First-principles data

1. NbSSe, sheet: GFN1-xTB (tight binding) N(E) within ~0.2 eV of E<sub>F</sub> 1.535 states/eV per atom, mean 2D Young's modulus 38.32 N/m
2. RuWO<sub>4</sub> (space group Cmmm), -2.4% biaxial strain in the (001) plane: DFT (r2SCAN) N(E) within ~0.2 eV of E<sub>F</sub> 0.586 states/eV per atom
3. AlIrCoTi (space group Pmmm): DFT-PBE N(E) within ~0.2 eV of E<sub>F</sub> 0.531 states/eV per atom, mean magnitude of the group velocity on the Fermi surface 3.686 10⁵ m/s
4. PdPtGeSi (space group P2<sub>1</sub>/m), +1% biaxial strain in the (100) plane, other dimensions held: DFT (r2SCAN) N(E) within ~0.2 eV of E<sub>F</sub> 0.269 states/eV per atom, E(ε) − E(0) 3.194 meV atom⁻¹, ⟨σ<sub>∥</sub>⟩ (tension positive) 3.268 GPa
5. LuSnPBr (space group R3m), -0.75% uniaxial strain along [0001]: DFT (LDA) N(E) within ~0.2 eV of E<sub>F</sub> 0.629 states/eV per atom, mean magnitude of the group velocity on the Fermi surface 2.412 10⁵ m/s
6. MgPd (space group P4/mmm): DFT-PBEsol N(E) within ~0.2 eV of E<sub>F</sub> 0.288 states/eV per atom, G<sub>Hill</sub> 39.10 GPa, E<sub>VRH</sub> 104.6 GPa, relative energy E<sub>rel</sub> vs. the CsCl-type polymorph -7.34 meV atom⁻¹, Poisson's ratio (Voigt–Reuss–Hill average) 0.338, longitudinal sound velocity v<sub>l</sub> (polycrystalline) 4.775 km/s
7. Zr4CdAlC2 (space group P-6m2), -0.75% biaxial strain in the (0001) plane: DFT-PBE N(E) within ~0.2 eV of E<sub>F</sub> 0.581 states/eV per atom, E(ε) − E(0) 2.089 meV atom⁻¹, ⟨σ<sub>∥</sub>⟩ (tension positive) -2.155 GPa
8. B2 RuGa (space group Pm-3m): DFT-PBEsol N(E) within ~0.2 eV of E<sub>F</sub> 0.869 states/eV per atom, mean magnitude of the group velocity on the Fermi surface 4.931 10⁵ m/s, G<sub>Hill</sub> 103.0 GPa, E<sub>VRH</sub> 268.6 GPa, C<sub>11</sub> 331.3 GPa, C<sub>12</sub> 176.3 GPa
9. MoReS2Se2, sheet: WC N(E) within ~0.2 eV of E<sub>F</sub> 0.472 states/eV per atom
10. ordered Ta<sub>0.5</sub>Nb<sub>0.5</sub>C (space group P4/mmm): DFT (r2SCAN) N(E) within ~0.2 eV of E<sub>F</sub> 0.321 states/eV per atom
11. Zr2NbWC4 (space group C2/m), +1.2% uniaxial strain along [100]: DFT (r2SCAN) N(E) within ~0.2 eV of E<sub>F</sub> 0.312 states/eV per atom, E(ε) − E(0) 2.281 meV atom⁻¹, uniaxial stress (tension positive) 5.380 GPa
12. Nb<sub>2</sub>ZrN<sub>3</sub> (space group I4/mmm): rev-vdW-DF2 N(E) within ~0.2 eV of E<sub>F</sub> 0.382 states/eV per atom
13. InLiB<sub>2</sub>Si<sub>2</sub> (space group P-3m1), at 3 GPa: r²SCAN+D4 N(E) within ~0.2 eV of E<sub>F</sub> 0.211 states/eV per atom
14. MgHgPtGd (space group F-43m), at 4.5 GPa: DFT-PBEsol N(E) within ~0.2 eV of E<sub>F</sub> 0.583 states/eV per atom, spin polarization near the Fermi level -3.97 %, highest spin moment of any atom 6.982 Bohr magnetons
15. WTaS<sub>4</sub>, sheet, +1.5% uniaxial strain in its plane, at right angles to a shortest lattice vector: DFT-PBEsol N(E) within ~0.2 eV of E<sub>F</sub> 0.400 states/eV per atom, E(ε) − E(0) 2.529 meV atom⁻¹, uniaxial membrane stress (negative in compression) 1.855 N/m
16. WSiC<sub>2</sub> (space group P3m1), +1.5% shear strain between [11-20] and [1-100]: rVV10 N(E) within ~0.2 eV of E<sub>F</sub> 0.395 states/eV per atom
17. PtCo3Ge2Si2 (space group Pm), at 6 GPa: DFT (r2SCAN) (remark: doubtful: the average over energy may be far from the value at the Fermi level itself, and can even change the other way) N(E) within ~0.2 eV of E<sub>F</sub> 0.328 states/eV per atom
18. ZrSi<sub>3</sub>C<sub>2</sub>Ge<sub>2</sub> (space group P3m1): DFT (r2SCAN) N(E) within ~0.2 eV of E<sub>F</sub> 0.269 states/eV per atom
19. NiAs-type SnPt, -3% uniaxial strain along [11-20]: DFT (LDA) N(E) within ~0.2 eV of E<sub>F</sub> 0.356 states/eV per atom, mean magnitude of the group velocity on the Fermi surface 9.874 10⁵ m/s, E(ε) − E(0) 4.817 meV atom⁻¹, uniaxial stress (tension positive) -2.534 GPa
20. CrNiSe2 (space group P-3m1), +0.8% uniaxial strain along [1-100]: DFT-PBEsol N(E) within ~0.2 eV of E<sub>F</sub> 0.639 states/eV per atom, spin polarization near the Fermi level 53.23 %, highest spin moment of any atom 2.595 Bohr magnetons, E(ε) − E(0) 0.337 meV atom⁻¹, uniaxial stress (tension positive) 0.763 GPa
21. CrZr<sub>2</sub>HfN<sub>4</sub> (space group C2/m), on the lattice of HfZr2TiN4: DFT (r2SCAN) N(E) within ~0.2 eV of E<sub>F</sub> 0.348 states/eV per atom, spin polarization near the Fermi level 11.31 %, highest spin moment of any atom 2.597 Bohr magnetons
22. WCdMg<sub>2</sub>Te<sub>6</sub> (space group Imm2): DFT (LDA) (remark: doubtful) N(E) within ~0.2 eV of E<sub>F</sub> 0.224 states/eV per atom
23. CdSbSnI (space group Pmmn), at 0.5 GPa: PBE+D3(BJ) N(E) within ~0.2 eV of E<sub>F</sub> 0.366 states/eV per atom
24. TaNbCN (space group P3m1), -0.5% biaxial strain in the (0001) plane: DFT-PBEsol N(E) within ~0.2 eV of E<sub>F</sub> 0.394 states/eV per atom, mean magnitude of the group velocity on the Fermi surface 4.575 10⁵ m/s
25. Sn<sub>2</sub>Si<sub>3</sub>C<sub>4</sub>Ge (space group P3m1), -2.25% biaxial strain in the (0001) plane: LAK N(E) within ~0.2 eV of E<sub>F</sub> 0.138 states/eV per atom
26. Si<sub>4</sub>C<sub>3</sub>Ge (space group Pm): RPBE N(E) within ~0.2 eV of E<sub>F</sub> 0.124 states/eV per atom
27. MoTiN<sub>2</sub> (space group P-3m1): DFT-PBEsol N(E) within ~0.2 eV of E<sub>F</sub> 0.278 states/eV per atom, mean magnitude of the group velocity on the Fermi surface 3.607 10⁵ m/s
28. terbium monoarsenide (TbAs) (space group Fm-3m), -0.5% uniaxial strain along [110]: DFT-PBEsol N(E) within ~0.2 eV of E<sub>F</sub> 3.028 states/eV per atom, mean magnitude of the group velocity on the Fermi surface 0.486 10⁵ m/s, spin polarization near the Fermi level -95.64 %, highest spin moment of any atom 5.802 Bohr magnetons, E(ε) − E(0) 0.240 meV atom⁻¹, uniaxial stress (tension positive) -0.499 GPa [experiment: unstrained TbAs (Fm-3m): ordered moment 7.7 μB (powder, for Tb, neutron diffraction)]
29. vanadyl molybdate (VMoO<sub>5</sub>) (space group I4mm): LAK N(E) within ~0.2 eV of E<sub>F</sub> 0.296 states/eV per atom
30. MoNi (space group Pm-3m), on the lattice of NiFe: DFT-PBE N(E) within ~0.2 eV of E<sub>F</sub> 1.356 states/eV per atom, mean magnitude of the group velocity on the Fermi surface 3.742 10⁵ m/s, highest spin moment of any atom 0.000 Bohr magnetons
31. ordered Hf<sub>0.5</sub>Ti<sub>0.5</sub>Se<sub>2</sub> (space group P-3m1): DFT (LDA) N(E) within ~0.2 eV of E<sub>F</sub> 0.214 states/eV per atom
32. hcp hafnium metal (space group P6<sub>3</sub>/mmc): DFT (LDA) N(E) within ~0.2 eV of E<sub>F</sub> 0.790 states/eV per atom, intraband plasma frequency ω<sub>p</sub> (isotropic average) 4.381 eV, in-plane Drude plasma frequency 4.278 eV, intraband plasma frequency ω<sub>p</sub> (E ∥ c) 4.580 eV, orientationally averaged ρλ figure of merit 13.20 10⁻¹⁶ Ω m², basal-plane ρλ 14.83 10⁻¹⁶ Ω m²